At the r2SCAN+rVV10 level, GeS2 (No. 72) (non-spin-polarized) shows a V/N of 25.7 Å3/atom. Experiment gives GeS2 (I-42d) a volume of 22.88 Å³/atom (diffraction).

At the optB86b-vdW level, TiTl2 (No. 12) (non-spin-polarized) shows a V/N of 22.8 Å3/atom.

According to r2SCAN+rVV10, YInW2N6 (P21/m) has a V/N of 13.5 Å3/atom.

At the r²SCAN level, YScF6 (No. 26) shows a V/N of 11.4 Å3/atom.

According to r²SCAN, V5Ru2Pt3 (No. 11) has a V/N of 13.9 Å3/atom.

According to r2SCAN+rVV10, BiSc2AlTe5 (No. 6) has a V/N of 31.5 Å3/atom.

According to r2SCAN+rVV10, Mn2Rh2S5 (No. 15) has a V/N of 16.4 Å3/atom.

According to r²SCAN, TiTa3O8 (No. 71) has a V/N of 11.5 Å3/atom.

According to r2SCAN+rVV10, InSbSiSe5 (No. 2) has a V/N of 27.9 Å3/atom.

According to r²SCAN, CoNi5Si3 (Pnma) has a V/N of 10.6 Å3/atom.

At the r2SCAN+rVV10 level, BiIrO3 (Pn-3) shows a V/N of 13.0 Å3/atom.

At the r2SCAN+rVV10 level, CuRu2OI6 (No. 10) shows a V/N of 29.4 Å3/atom.